First-principles data

Crystal	Space group	Case	Theory	Remark	Result	experimental value
InCrO$_2$ (11$\bar{2}$0) surface	R$\bar{3}$m, #166	9.0 Å thin film	DFT-LDA	-	vacuum work function 4.07 eV	-
Ti3MoCo2	P4/mmm	-	r2SCAN meta-GGA	-	unit cell dimension a 3.040 angstrom; lattice parameter c 8.986 angstrom; density ρ 7.145 g/cm^3; average nearest-neighbor distance ⟨d$_{NN}$⟩ 2.604 angstrom; separation of the closest pair of atoms 2.558 angstrom	-
MgSc2B6	P6/mmm	(10-10) surface, 14.0 Å film	vdW-DF-cx	-	vacuum work function 3.85 eV	-
SrMg$_2$InSn (100) surface	I4mm, #107	11.7 Å thin film	DFT (PBEsol)	-	E$_{surf}$ 0.83 J/m^2	-
ordered Ga$_{0.8}$Al$_{0.2}$Sb	F222, #22	substitutional Se on the Sb site (SeSb) (site 3 of 3), 1-in-15 replacement	r2SCAN meta-GGA	-	unit cell dimension a 3.186 angstrom; unit-cell parameter b 7.647 angstrom; lattice parameter c 38.44 angstrom; mean dopant–neighbour distance over the 6 closest atoms 2.905 angstrom; change in cell volume per atom -0.203 %	-
Mg$_2$Cd$_3$Se$_2$Te$_3$ (100) surface	Imm2, #44	8.9 Å thin film	r2SCAN meta-GGA	doubtful: the cells may differ in a second way, such as a distortion that only some of them made, so their differences needn't come from the stated change	conduction band minimum below the vacuum level 3.75 eV	-
Mg$_2$PbSnTe$_4$	P2/m, #10	-	DFT (PBEsol)	-	volume 29.2 Å³ per atom	-
FeB-type HfSi	Pnma, #62	-	r2SCAN meta-GGA	-	volume 16.9 Å³ per atom	volume = 16.97 Å³/atom (diffraction)
Ti$_3$Mo$_2$Cu	P4/mmm, #123	neutral Cu on the Mo site (CuMo), periodic cell with 24 atoms	BLYP	-	electronic DOS in a window of about ±0.4 eV centered on the Fermi energy 1.072 states/eV per atom	-
H$_2$HgNCl	Pmma, #51	-	SevenNet-0+D3(BJ) (machine-learned potential)	-	volume 15.4 Å³ per atom	-
Sc$_3$HfC$_2$S$_2$	P3m1, #156	substitutional Se on the S site (SeS) (next to 3 Hf and 3 Sc), 1-in-8 replacement	HSE06 hybrid DFT	-	electronic DOS in a window of about ±0.4 eV centered on the Fermi energy 0.219 states/eV per atom	-
AgCu$_2$SbSe$_4$	I$\bar{4}$2m, #121	substitutional Hg on the Ag site (HgAg), 1-in-4 replacement	r2SCAN meta-GGA	-	unit cell dimension a 5.859 angstrom; lattice parameter c 11.40 angstrom; mean dopant–neighbour distance over the 4 closest atoms 2.689 angstrom; change in cell volume per atom 1.293 %	-